First-principles data

Formula; Space group; System; Theory; Cell parameter a [angstrom]; Unit cell dimension b [angstrom]; c [angstrom]; Density [g cm⁻³]; Average nearest-neighbor distance [angstrom]; Shortest center-to-vertex distance in the K coordination polyhedron [angstrom]; measured
potassium gold(III) chloride (KAuCl4); P21/c; +0.8% strain applied along the [010] axis; r²SCAN; 8.702; 6.437; 12.21; 3.689; 2.447; 3.177; "KAuCl4 (P21/c): a = 8.619, b = 6.35, c = 12.169 Å (178 K, X-ray diffraction, on the paper's own axes); unstrained KAuCl4 (monoclinic, P21/c): density 3.75 g/cm³"